OFR2 gives AgAl2O3I (Cm) a mean density of states in a window of roughly ±0.2 eV centred on E_F of 0.056 states/eV per atom.

DFT (r2SCAN) gives Hf2V3Pt (R-3m) a formation enthalpy of -0.48 eV/atom.

DFT-PBEsol gives AgCuAl2S4 (I-4) a lowest ω_opt(Γ) (< 0 if imaginary) of 54.17 1/cm, a ⟨ε_∞⟩ of 6.608, a lattice thermal conductivity κ_⊥ (normal to c) at room temperature of 2.785 W/m·K and a n_avg (long-wavelength limit, mean over directions) of 2.571.

WC gives Pd3In (Pm-3m) (+1.6% strain along the [110] axis, no transverse cell relaxation) a mean density of states in a window of roughly ±0.2 eV centred on E_F of 0.818 states/eV per atom, an avg. Fermi velocity v_F of 3.477 10⁵ m/s, a strain energy E_s of 3.022 meV/atom and an axial stress under uniaxial loading (tensile positive) of 3.664 GPa.

hybrid DFT (HSE06) predicts that Ca6Pb2NF (Fm-3m) has a lattice constant a of 9.866 Å, a density ρ of 4.757 g/cm3, an average nearest-neighbor distance of 2.612 Å and a mean Pb–neighbor distance (12 nearest neighbors) of 3.490 Å.

DFT (r2SCAN) predicts that ordered AlAs0.25Sb0.75 (P-4m2) (-1% strain applied along the [100] axis) has a lattice parameter c of 12.15 Å, a density ρ of 4.117 g/cm3, an average nearest-neighbor distance of 2.601 Å, a shortest Sb–X distance (X in the first shell) of 2.648 Å, a maximum first-shell bond length around antimony of 2.657 Å and an average Poisson strain of 0.244 %.

DFT (r2SCAN) predicts that LuTiSn (P4/nmm) has a formation enthalpy of -0.57 eV/atom.

RPA@r²SCAN gives TaSb2N3 (P4/mmm) (remark: doubtful: it includes the strain energy of another functional's geometry) a formation enthalpy of 0.74 eV/atom.

r²SCAN-L predicts that YZn2AlSi (Imm2) has a mean density of states in a window of roughly ±0.2 eV centred on E_F of 0.336 states/eV per atom.

DFT (r2SCAN) gives Sc3Co2Ga (P4/mmm) a mean density of states in a window of roughly ±0.2 eV centred on E_F of 0.373 states/eV per atom and a maximum local spin moment of 1.349 Bohr magnetons.

SCAN+rVV10 gives SrPtH2 (R-3m) a hole conductivity effective mass (directional harmonic mean) of 0.508 mₑ.

DFT-PBEsol gives VPt3 (Pm-3m) (-1.5% strain applied along the [001] axis) (remark: doubtful) an avg. Fermi velocity v_F of 2.510 10⁵ m/s.

SCAN+rVV10 gives Th2NAsO (P3m1) (+1% biaxial strain in the (0001) plane) a mean atomic volume of 20.0 Å^3/atom.

WC gives K2MnF2Cl4 (I4/mmm) a maximum local spin moment of 2.750 Bohr magnetons.

DFT (r2SCAN) predicts that GeHfO3 (R3m) has a hole conductivity effective mass (directional harmonic mean) of 1.518 mₑ and a largest normal-mode wavenumber at the simulation cell's Brillouin-zone center of 820.2 1/cm.

DFT (r2SCAN) predicts that ordered In0.5Ga0.5P0.5Sb0.5 (R3m) (cell parameters taken from InGaAsSb) has an average nearest-neighbor distance of 2.609 Å and an average distance from the P site to its 4 nearest neighbors of 2.587 Å.

DFT (r2SCAN) predicts that Al3As2Sb (P31m) (cell parameters taken from Ga3As2Sb) has an average nearest-neighbor distance of 2.483 Å and an average distance from the Al site to its 4 nearest neighbors of 2.524 Å.

DFT (r2SCAN) predicts that ScPt5P (P4/mmm) has a 300 K lattice-scattering resistivity in the basal plane of 18.25 μΩ·cm, a c-axis electron-phonon resistivity at room temperature of 13.72 μΩ·cm, a λ of 0.182 and a mean free path of electrons at room temperature of 27.18 nm.

SevenNet-l3i5 (machine-learned potential) predicts that BaRh2Sb2 (I4/mmm) (remark: doubtful: it relaxed to a cell whose proportions differ from the given one's by over 8%; without LO-TO splitting) has a highest optical phonon frequency at Γ of 193 1/cm.

hybrid DFT (HSE06) gives GeGa2O4 (Ama2) (+2% biaxial strain parallel to (010), zero out-of-plane strain) a calculated lowest direct bandgap of 4.651 eV.

DFT (LDA) predicts that RaPdO3 (P63mc) has a hole conductivity effective mass (directional harmonic mean) of 1.798 mₑ.

hybrid DFT (HSE06) predicts that Zr3ZnC (Pm-3m) has a lowest ω_opt(Γ) (< 0 if imaginary) of 124.0 1/cm.

r²SCAN+rVV10 gives BN (Fmm2) (pressurized to 1 GPa) a mean atomic volume of 8.6 Å^3/atom. Experiment gives BN (F-43m) at ambient pressure a volume of 5.91 Å³/atom (diffraction).

DFT (r2SCAN) predicts that YScIn2N4 (P4/mmm) (+1.2% isotropic strain within the (001) plane) has a strain energy E_s of 3.804 meV/atom and an avg. in-plane stress (+ = tension) of 3.812 GPa.